First-principles data

According to SOGGA, the point defect Ga(Mg) in K2MgC2O6 (R-3m, No. 166) (1 of 4 replaced) has a calculated gap between filled and empty levels of 0.160 eV.

At the MS1 level, the point defect Fe(Ag) in AgAlS2 (P3m1, No. 156) (1 of 9 replaced) (remark: doubtful: it includes the strain energy of another functional's geometry) shows a substitution energy of 0.72 eV.

According to HSE12s, a neutral O vacancy (next to 4 Mg and 2 Mn) in Mg6CrMnO8 (P4/mmm) (32-atom cell) has a net spin moment of the cell of 18 μB and a largest spin moment on one atom of 4.417 μB.

At the optB86b-vdW level, the point defect Bi(Se) in a sheet of Th2S2SeH2 (1 of 4 replaced) (remark: doubtful: it includes the strain energy of another functional's geometry) shows a substitution energy of 3.78 eV.

According to MEAM (force field), Fe3Co2Ni2 (R3m, No. 160) has a shear modulus (Hill average) of 69.59 GPa, a Young's modulus (Hill average) of 186.6 GPa, an elastic constant C11 of 307.0 GPa, an elastic constant C12 of 143.8 GPa, an elastic constant C13 of 131.5 GPa and an elastic constant C33 of 327.6 GPa.

At the r²SCAN level, the point defect Pb(i)× in Pb6SSe4Te (P1, No. 1) (periodic cell with 36 atoms) shows a largest shift of a host atom of 1.304 Å.

According to HSE06, the (010) face of Cu2GeS2Se (Imm2, No. 44) (5.6 Å thin film) has a calculated band gap of 1.09 eV.

According to r²SCAN, Si6CGe5 (Pm, No. 6) has a density of states within about 0.4 eV of the Fermi level of 0.060 states/eV per atom.

According to r²SCAN, the (11-20) surface of BaYPd2Ga2 (P-3m1) (9.0 Å film) has a work function of 3.14 eV.

At the HSE06 level, the (11-20) face of CsAcS2 (R3m, No. 160) (8.8 Å thin film) shows a mean distance to the nearest neighbour of 2.974 Å, a distance between the film's outermost nuclei of 7.278 Å and a shortest distance between two atoms of 2.799 Å.

According to v2-sregTM, Ti6NbVCo8 (I4/mmm, No. 139) has a density of states within about 0.4 eV of the Fermi level of 0.719 states/eV per atom, a spin polarisation near the Fermi level of 58.81 % and a largest spin moment on one atom of 1.254 μB.

At the vdW-DF-C09 level, a neutral N interstitial in Au4InP10 (R3m) (30-atom cell, from the pure elements) (remark: doubtful: it includes the strain energy of another functional's geometry) shows a formation energy of 1.28 eV.

According to PBEsol+DMFT, Co5Ni2 (C2/m, No. 12) has a largest lasting moment of a d shell in the paramagnet of 0.951 μB, a largest instantaneous moment of a d shell of 1.661 μB and a mass enhancement of the quasiparticles of 2.479.

At the r²SCAN+rVV10 level, the (110) surface of LaCN2F (P21/m) (9.4 Å film) shows a surface energy of 0.74 J/m2.

At the rev-vdW-DF2 level, the (010) face of LaAs2 (P2_1/c, No. 14) (3.4 Å thin film) shows a calculated band gap of 0.00 eV.

According to HSE06, the point defect W(As)× (8-fold site) in WAs2 (C2/m, No. 12) (periodic cell with 36 atoms) has a density of states within about 0.4 eV of the Fermi level of 0.363 states/eV per atom.

At the r²SCAN level, Zr substituting for Hf (site 2 of 3) in Hf3Ti4C2N5 (R3m) (16.7% Zr) shows a lattice constant a of 3.121 Å, a lattice constant c of 53.21 Å, a mean distance from the doped site to its 6 nearest neighbours of 2.251 Å and a change in volume per atom of 0.230 %.

When MgZn2O3 (alloy, P63mc) is measured, the band gap is 3.99 eV (film, optical transmission). At the GW (G0W0@HSE06) level, MgZn2O3 (P2_1/m, No. 11) shows a calculated widest gap near the Fermi level of 4.413 eV and a calculated gap between filled and empty levels of 4.413 eV.

According to HSE06, the point defect Br(i)× in TlCdSbBr6 (P312, No. 149) (supercell size: 27 atoms, reference: pure elements) (remark: doubtful: it includes the strain energy of another functional's geometry) has a formation energy of 1.12 eV.

When MnAl (phase not stated) is measured, the formation enthalpy is -43.4 kJ/mol. According to r²SCAN, MnAl (Pmma, No. 51) has a formation energy of -0.31 eV/atom.

According to r²SCAN, a (111) film of Ir6Al2B (about 9 Å thick (on the ordered crystal's own axes)) has a density of states within about 0.2 eV of the Fermi level of 0.832 states/eV per atom.

At the HSE06 level, Ag2CdGeTe2S2 (C2, No. 5) shows a mean distance from Te to its 4 nearest neighbours of 2.739 Å and a mean distance from S to its 4 nearest neighbours of 2.537 Å.

According to r²SCAN+rVV10, the point defect Fe(Cu)× in FePt6Cu (Fm-3m, No. 225) (supercell size: 32 atoms, reference: pure elements) (remark: not the ground state) has a formation energy of -0.87 eV.

At the HSE12s level, the (110) face of NbW (Amm2, No. 38) (8.3 Å thin film) shows a work function of 3.89 eV.